First-principles data

crystal; space group; experimental value; theory; remark; result
NbCu2LaBa2O8; I4/mcm; -; DFT (r2SCAN); -; distance to the next valence band of its spin 0.00 eV
Zn2GeS4; I-42m; -; hybrid DFT (HSE06); -; calculated band gap 3.62 eV
ScYTeS; R3m; -; DFT (r2SCAN); metallic, and in good metals electrons carry most of the heat; "bulk over shear modulus 1.61; longitudinal sound speed 5.30 km/s; transverse sound speed 3.09 km/s; mean sound speed 3.43 km/s; Debye temperature 358 K; minimum lattice thermal conductivity 0.79 W/(m K)"
beta-BiB3O6; -; BiB3O6 (C2): band gap 4.55 eV (single crystal); hybrid DFT (HSE06); -; "calculated least direct gap 5.80 eV; calculated band gap with spin-orbit coupling 4.60 eV; calculated least direct gap with spin-orbit coupling 4.70 eV"